We ran MACE-MPA-0 (machine-learned potential) on neutral antisite vanadium on the tantalum sublattice in hexagonal TaVSi (space group P-62m) (27-atom supercell, elemental reference states) and found that its formation energy is 0.5 eV. We ran GAM on selenium on the iodine site (SeI) (site 2 of 2) in tetragonal Na₅BrI₄ (space group I4/mmm) (substitution level 1/12) (remark: doubtful: it includes the strain energy of another functional's geometry) and found that its substitution energy is 2.3 eV. When orthorhombic cesium tribromocuprate(II) (space group C222₁) is calculated with r²SCAN, the lattice constant a is 7.701 Å, the lattice constant b is 12.82 Å and the lattice constant c is 12.73 Å. Experiment gives it a = 7.666, b = 12.776, c = 12.653 Å (diffraction, on the paper's own axes). We ran HSE06 on the (010) surface of MoIr2 (space group Cmcm) (14.3 Å film) and found that its density of states within about 0.2 eV of the Fermi level is 0.747 states/eV per atom. When a neutral vacancy on the oxygen sublattice (VO) (next to 3 Cu and 1 Mg) in orthorhombic MgCu₂O₄ (space group Imma) (supercell of 28 atoms) is calculated with r²SCAN (remark: doubtful), the mean outward shift of the defect site's first shell of neighbours is 0.225 Å and the largest shift of a host atom is 0.666 Å. We ran HISS on neutral hydrogen in an interstitial position (Hᵢ) in orthorhombic Zr₄V₄RuNi₃ (space group Amm2) (supercell of 36 atoms) and found that its density of states within about 0.4 eV of the Fermi level is 0.676 states/eV per atom. We ran rVV10 on monoclinic CaMnReO₈ (space group Cm) and found that its volume is 15 Å³ per atom. When Ag substituting for V in zircon-type LuVO4 (space group I41/amd) (16.7% Ag) is calculated with r2SCANh+SOC, the calculated widest gap near the Fermi level is 2.175 eV and the calculated gap between filled and empty levels is 1.420 eV. Measurements on undoped LuVO4 (I41/amd) find a band gap of 3.8 eV (single crystal). When a film with its surfaces parallel to the (100) planes of PtZn₃ (thickness t ≈ 8 Å) is calculated with r²SCAN (remark: doubtful), the work function is 4.5 eV. When LiCu2AgCl4 (space group I-4) is calculated with PET-OMAD-S (machine-learned potential), the transverse speed of sound in a polycrystal is 0.918 km/s and the elastic Debye temperature is 114.0 K. When monoclinic BaSrTl₄S₄ (space group P2/m) is calculated with BEEF-vdW, the calculated band gap is 1.6 eV. We ran HSE06 on a film with its surfaces parallel to the (100) planes of CsAgBr₂ (around 10 angstroms thick, outermost silver swapped out for lithium) and found that its calculated band gap is 3.9 eV. When a neutral vacancy on the boron sublattice (VB) in tetragonal YPdBC (space group P4/nmm) (supercell of 32 atoms) is calculated with r2SCAN+rVV10, the density of states within about 0.4 eV of the Fermi level is 0.186 states/eV per atom. When a 2D sheet of rhombohedral Ag₂TeCl₆ (space group R-3) (1 ML) is calculated with HSE06+D3(BJ), the electron affinity is 4.3 eV. When a (001)-oriented surface of monoclinic Ta₃Mo₈ (space group C2/m) (thickness t = 11.9 Å) is calculated with r²SCAN, the work function is 3.8 eV. We ran r²SCAN on neutral argon in an interstitial position (Arᵢ) in trigonal Zr₆MnS₂ (space group P31m) (27-atom supercell, elemental reference states) (remark: doubtful: it includes the strain energy of another functional's geometry) and found that its formation energy is 7.8 eV. When iridium on the ruthenium site (IrRu) in rhombohedral Na₄RuH₆ (space group R-3c) (substitution level 1/4) is calculated with DD-PBE0 (remark: doubtful), the net spin moment of the cell is 0.500 μB and the largest spin moment on one atom is 0.089 μB. When SrAg2Te2 (space group P-3m1) is calculated with LDA, the mean electron effective mass is 0.08 electron masses. We ran optB86b-vdW on Sc substituting for Ti (site 1 of 2) in hexagonal BaTiO3 (space group P63/mmc) (1 in 6) and found that its net spin moment of the cell is 0.943 μB and its largest spin moment on one atom is 0.096 μB. When Se substituting for Ag in AgAlO2 (space group P63/mmc) (1 in 8) is calculated with BLYP (remark: doubtful), the net spin moment of the cell is 0.010 μB and the largest spin moment on one atom is 0.003 μB. We ran LDA on a neutral vacancy on the tellurium sublattice (VTe) (next to 3 Zr) in rhombohedral Zr₃TaTe₈ (space group R-3m) (24-atom supercell, elemental reference states) (remark: doubtful: it includes the strain energy of another functional's geometry) and found that its formation energy is 3.2 eV. When a (11-20)-oriented surface of trigonal AlNbCN (space group P3m1) (thickness t = 8.1 Å) is calculated with r²SCAN, the density of states within about 0.2 eV of the Fermi level is 0.234 states/eV per atom. We ran r²SCAN on a (11-20)-oriented surface of trigonal ZrTi₃C₂S₂ (space group P3m1) (thickness t = 4.8 Å) and found that its density of states within about 0.2 eV of the Fermi level is 0.388 states/eV per atom. When a substitutional zinc dopant (ZnAu) in bcc gold (substitution level 1/54) is calculated with PBEsol, the substitution energy is -0.5 eV.